When Sr2Ca8Zn in C2/m is calculated with r2SCAN, the log-log slope of magnetic moment versus volume is -0.34 and the hydrostatic bulk modulus is 16.4 GPa.
We ran r2SCAN on Ti4NbCo3 in Pmmm and found that its log-log slope of magnetic moment versus volume is 2.80 and its hydrostatic bulk modulus is 142 GPa.
We ran r²SCAN+rVV10 on BaSr2GaO in P4/mmm and found that its log-log slope of magnetic moment versus volume is 1.60 and its hydrostatic bulk modulus is 40.6 GPa.
We ran r2SCAN on Y2Co4GaGe3 in P-4m2 and found that its log-log slope of magnetic moment versus volume is 5.08 and its hydrostatic bulk modulus is 114 GPa.
We ran r2SCAN on Co3Al4 in R-3m and found that its log-log slope of magnetic moment versus volume is 14.7 and its hydrostatic bulk modulus is 133 GPa.
We ran r2SCAN on Ta4MnSi in P4/mcc and found that its log-log slope of magnetic moment versus volume is 2.30 and its hydrostatic bulk modulus is 208 GPa.
We ran r2SCAN on V2Rh3Zn in P4/mmm and found that its log-log slope of magnetic moment versus volume is 3.83 and its hydrostatic bulk modulus is 215 GPa.
When Co3Al2Si in P4/mmm is calculated with r2SCAN, the log-log slope of magnetic moment versus volume is 1.76 and the hydrostatic bulk modulus is 205 GPa.
We ran r2SCAN on ScTiIn2 in P4/mmm and found that its log-log slope of magnetic moment versus volume is 0.58 and its hydrostatic bulk modulus is 81.7 GPa.
When Cu3PdO6 in P2/m is calculated with r2SCAN, the log-log slope of magnetic moment versus volume is 0.62 and the hydrostatic bulk modulus is 194 GPa.
When Y3Fe7Ga2 in R-3m is calculated with r2SCAN, the log-log slope of magnetic moment versus volume is 0.83 and the hydrostatic bulk modulus is 99.9 GPa.
Measurements on CrN (Pnma) find a bulk modulus of 262 GPa (powder, 295 K, synchrotron XRD in a diamond-anvil cell). When CrN in P6_3/mmc is calculated with r2SCAN, the log-log slope of magnetic moment versus volume is 1.05 and the hydrostatic bulk modulus is 248 GPa.
We ran r2SCAN on Y3CoAl3 in C2/m and found that its log-log slope of magnetic moment versus volume is 1.53 and its hydrostatic bulk modulus is 67.2 GPa.
We ran r²SCAN+rVV10 on CdIrCl6 in C2 and found that its log-log slope of magnetic moment versus volume is 0.06 and its hydrostatic bulk modulus is 19.1 GPa.
When Hf5Mn4Fe in P4/mmm is calculated with r2SCAN, the log-log slope of magnetic moment versus volume is 1.77 and the hydrostatic bulk modulus is 93.1 GPa.
We ran r2SCAN on GdIrSi in Pnma and found that its log-log slope of magnetic moment versus volume is 0.04 and its hydrostatic bulk modulus is 139 GPa.